Simulation summary

Pb₂Zr₂P₃Cl₃ (space group P6̄m2), on the lattice of Pb2Ti2P3Cl3 by PBE → density of states N(E) averaged over approximately EF ± 0.2 eV 0.380 states/eV per atom
GaBNP (space group P6̄m2) by rev-vdW-DF2 → density of states N(E) averaged over approximately EF ± 0.2 eV 0.259 states/eV per atom
copper indium oxide (space group P3m1), at 4 GPa by PBE → density of states N(E) averaged over approximately EF ± 0.2 eV 0.434 states/eV per atom, average electron speed at the Fermi level 1.902 10⁵ m/s
Ba₂TaTiO₆ (space group Fm3̄m) by PBEsol → density of states N(E) averaged over approximately EF ± 0.2 eV 0.218 states/eV per atom, Voigt–Reuss–Hill shear modulus 106.9 GPa, Young's modulus (Voigt–Reuss–Hill average) 267.6 GPa, c11 328.6 GPa, c12 105.4 GPa, c44 103.8 GPa
TiAu (space group Pm-3m), on the lattice of TiPd by LDA → density of states N(E) averaged over approximately EF ± 0.2 eV 1.557 states/eV per atom, average electron speed at the Fermi level 3.032 10⁵ m/s, maximum local spin moment 0.000 μB; vs expt.: unstrained TiAu (orthorhombic Pmma): ordered moment = 0.15 μB (for Ti, neutron diffraction)
W₂Nb₃ (space group Fmmm), +1% biaxial strain in the (001) plane by PBE → density of states N(E) averaged over approximately EF ± 0.2 eV 0.764 states/eV per atom
Pt₃NiGeSi₃ (space group Pm), +1% uniaxial strain along [100] by PBEsol → density of states N(E) averaged over approximately EF ± 0.2 eV 0.277 states/eV per atom, energy difference ΔE with respect to the unstrained lattice 0.742 meV atom⁻¹, stress along the uniaxial loading direction (positive for tension) 1.598 GPa
CdHgH₂F₂ (space group Cmmm) by rev-vdW-DF2 → density of states N(E) averaged over approximately EF ± 0.2 eV 0.165 states/eV per atom
CrNbS2Se2 (space group P3m1), on the lattice of CrVS2Se2 by optB88-vdW (remark: doubtful) → density of states N(E) averaged over approximately EF ± 0.2 eV 0.515 states/eV per atom
CdI2-type nickel ditelluride by PBE+D3(BJ) → density of states N(E) averaged over approximately EF ± 0.2 eV 0.535 states/eV per atom, average electron speed at the Fermi level 5.957 10⁵ m/s, intraband plasma frequency ωp (isotropic average) 5.479 eV, unscreened plasma energy in the basal plane 5.574 eV, c-axis Drude plasma frequency 5.284 eV, orientationally averaged ρλ figure of merit 12.24 10⁻¹⁶ Ω m²
tetragonal tin monophosphide by PBE → density of states N(E) averaged over approximately EF ± 0.2 eV 0.262 states/eV per atom, average electron speed at the Fermi level 13.02 10⁵ m/s
TiCrSe2 (space group P-3m1) by PBE → density of states N(E) averaged over approximately EF ± 0.2 eV 0.564 states/eV per atom, average electron speed at the Fermi level 2.788 10⁵ m/s, near-EF spin polarization 1.40 %
Ta4WC5 (space group R-3m) by SCAN → density of states N(E) averaged over approximately EF ± 0.2 eV 0.326 states/eV per atom
PtPb₃S₄ (space group Cmmm) by PBE → density of states N(E) averaged over approximately EF ± 0.2 eV 0.336 states/eV per atom
ε-tricobalt nitride by PBEsol → density of states N(E) averaged over approximately EF ± 0.2 eV 1.212 states/eV per atom, near-EF spin polarization -42.86 %, maximum local spin moment 0.834 μB
VPtSe₄, 2D sheet, on the lattice of ZrPtSe4 by PBEsol → density of states N(E) averaged over approximately EF ± 0.2 eV 0.533 states/eV per atom, near-EF spin polarization 73.31 %, maximum local spin moment 1.246 μB
CrNi3 (space group R-3m), -1.2% biaxial strain in the (0001) plane by PBE → density of states N(E) averaged over approximately EF ± 0.2 eV 1.469 states/eV per atom, average electron speed at the Fermi level 2.521 10⁵ m/s, near-EF spin polarization -29.09 %, maximum local spin moment 0.435 μB, energy difference ΔE with respect to the unstrained lattice 5.015 meV atom⁻¹, mean in-plane normal stress in the tension-positive convention -5.831 GPa
CoNiGeSi (space group P4mm), -1.5% biaxial strain in the (100) plane by LDA → density of states N(E) averaged over approximately EF ± 0.2 eV 0.496 states/eV per atom, average electron speed at the Fermi level 3.367 10⁵ m/s, energy difference ΔE with respect to the unstrained lattice 2.676 meV atom⁻¹, mean in-plane normal stress in the tension-positive convention -2.422 GPa
SnAl₇ (space group P4/mmm), on the lattice of GaAl7 by optB86b-vdW → density of states N(E) averaged over approximately EF ± 0.2 eV 0.392 states/eV per atom
Ta₂Se₅ (space group Cmmm) by r2SCAN+rVV10 → density of states N(E) averaged over approximately EF ± 0.2 eV 0.574 states/eV per atom
Hf₂S₂SeTe (space group P3m1) by LDA → density of states N(E) averaged over approximately EF ± 0.2 eV 0.395 states/eV per atom
Fe₅Co₄Pd (space group P4/mmm), +0.5% biaxial strain in the (001) plane by PBEsol → density of states N(E) averaged over approximately EF ± 0.2 eV 0.763 states/eV per atom, near-EF spin polarization -64.44 %, maximum local spin moment 2.848 μB, energy difference ΔE with respect to the unstrained lattice 0.303 meV atom⁻¹, mean in-plane normal stress in the tension-positive convention 1.090 GPa
InB2P3 (space group Imm2) by PBEsol → density of states N(E) averaged over approximately EF ± 0.2 eV 0.060 states/eV per atom
Ni3CoN (space group R3m) by PBEsol → density of states N(E) averaged over approximately EF ± 0.2 eV 1.088 states/eV per atom, near-EF spin polarization -15.36 %, maximum local spin moment 0.279 μB